First-principles data

DFT-r2SCAN predicts that O4 Pb1 W1 (space group I4_1/amd) has a theoretical min. direct gap of 4.018 eV. Experiment gives O4 Pb1 W1 (scheelite, I41/a) a band gap of 3.9 eV.
HSE06@PBE predicts that Mo1 S1 Te3 W1 (space group Pmc2_1) (+3% biaxial strain in the (001) plane) (remark: doubtful: the step to a band edge, which was taken from another method's bands, may not hold here) has a theoretical min. direct gap of 1.193 eV.
GW (G0W0@PBE) predicts that zinc-blende CdTe (space group F-43m) (-0.5% uniaxial strain along [001]) has a theoretical min. direct gap of 1.257 eV. Experimentally, unstrained CdTe (F-43m) has a band gap of 1.44 eV.
HSE06@PBE predicts that tetragonal YOCl (space group P4/nmm) (+3% biaxial strain in the (110) plane) has a theoretical min. direct gap of 6.498 eV.
DFT-r2SCAN gives ordered Ge0.25Si0.75 (space group P-4m2) a theoretical min. direct gap of 0.858 eV.
DFT-PBEsol predicts that ordered Sn0.2Si0.8C (space group Cm) has a theoretical min. direct gap of 1.290 eV.
HSE06@PBE predicts that smithsonite (ZnCO3) (-1% biaxial strain in the (10-10) plane) has a theoretical min. direct gap of 6.669 eV.
HSE06@PBE predicts that F6 Pt1 Zn1 (space group R-3) (+1% uniaxial strain along [11-20]) has a theoretical min. direct gap of 4.318 eV.
PBE0 predicts that Hg2SSe (space group P3m1) (+2% uniaxial strain along [0001], other dimensions held) has a theoretical min. direct gap of 0.513 eV.
HSE06@PBE predicts that Mg1 O6 Zn5 (space group P3m1) (+2% biaxial strain in the (0001) plane) has a theoretical min. direct gap of 2.666 eV.
WC gives cubic perovskite PbTiO3 a theoretical min. direct gap of 1.577 eV.
DFT (LDA) predicts that ordered In0.25Ga0.75As (space group P-43m) (-2.4% biaxial strain in the (001) plane) has a theoretical min. direct gap of 0.154 eV. Experimentally, In0.25Ga0.75As (alloy, F-43m) has a band gap of 1.18 eV (film, strained on GaAs, optical measurement).
AM05 predicts that Cd2SnGeO6 (space group R3) (on the lattice of Zn2SnGeO6) has a theoretical min. direct gap of 1.308 eV.
GW (G0W0@PBE) gives Pb1 S1 Se1 Sn1 (space group Pm) a theoretical min. direct gap of 1.066 eV.
PBE0@PBE predicts that Ge5 P6 Si1 (space group Cm) (+2.4% uniaxial strain along [100], other dimensions held) has a theoretical min. direct gap of 1.577 eV.
MS2 gives C1 Si1 (space group P3m1) a theoretical min. direct gap of 3.191 eV. In the lab, C1 Si1 (cubic, F-43m) shows a smallest direct gap of 6.0 eV (300 K).
GLLB-SC gives O6 Si2 Ti1 (space group C2) (-3% biaxial strain in the (001) plane) a theoretical min. direct gap of 6.858 eV.
DFT-PBE predicts that a two-dimensional (2D) nanosheet of In1 Te1 has a theoretical min. direct gap of 1.382 eV.
GW (G0W0@PBEsol) predicts that Ba1 O3 Ti1 (space group Pm-3m) (on the lattice of PbTiO3) has a theoretical min. direct gap of 3.457 eV. In experiments on unstrained Ba1 O3 Ti1 (Pm-3m), the band gap is 3.41 eV (thermal gap from high-temperature equilibrium conductivity (above 600 C), conductivity minimum vs PO2).
PBE+D3(BJ) predicts that ordered Mg0.4Zn0.6O (space group R3m) has a theoretical min. direct gap of 1.236 eV. As measured, Mg0.4Zn0.6O (alloy, wurtzite, P63mc) has an optical gap of 4.35 eV (film, 298 K, approximate, excitonic absorption edge, barrier layers, optical transmittance).
vdW-DF-cx predicts that In1 S1 (space group R3m) (at 1.5 GPa) has a theoretical min. direct gap of 0.767 eV. In the lab, In1 S1 (orthorhombic, Pnnm) at ambient pressure shows a smallest direct gap of 2.58 eV (single crystal, 10 K, optical absorption).
PBE0@PBE predicts that InGaN2 (space group P3m1) (-3% uniaxial strain along [11-20]) has a theoretical min. direct gap of 1.863 eV. In experiments on In0.5Ga0.5N (alloy, wurtzite, P63mc), the band gap is 1.75 eV (film, 295 K, optical absorption).
mBJ gives Os1 Sb1 Se1 (space group P2_1/c) a theoretical min. direct gap of 1.452 eV.
DFT (LDA) predicts that ordered Ga0.5Al0.5N (space group P3m1) has a theoretical min. direct gap of 2.260 eV.
HSE06@PBE gives C6 Si5 Sn1 (space group C2) (at 15 GPa) a theoretical min. direct gap of 2.347 eV.
DFT-PBE gives ordered Mg0.25Zn0.75O (space group P3m1) a theoretical min. direct gap of 1.161 eV. As measured, Mg0.25Zn0.75O (alloy, P63mc) has a band gap of 3.83 eV (film, optical absorption).
PBE0@PBE predicts that Cd1 O2 Sn1 (space group P4mm) (at 4 GPa) has a theoretical min. direct gap of 1.916 eV.
HSE06@PBE predicts that Ba2 La1 O6 Ta1 (space group R-3) (+1% biaxial strain in the (0001) plane) has a theoretical min. direct gap of 5.419 eV.
DFT-r2SCAN gives a two-dimensional (2D) nanosheet of Ga1 In1 S1 Se1 (+1% biaxial strain in its plane) a theoretical min. direct gap of 1.788 eV.
WC gives ordered PbS0.5Se0.5 (space group Pmm2) (-0.5% uniaxial strain along [010]) (remark: doubtful) a theoretical min. direct gap of 0.238 eV. Experiment gives unstrained PbS0.5Se0.5 (alloy, Fm-3m) a band gap of 0.33 eV (300 K).
GW (G0W0@PBE) predicts that zinc-blende InP (space group F-43m) has a theoretical min. direct gap of 0.889 eV. Experiment gives it a band gap of 1.35 eV (300 K).
DFT-HSE06 gives a two-dimensional (2D) nanosheet of As2 Se1 Te2 a theoretical min. direct gap of 1.591 eV.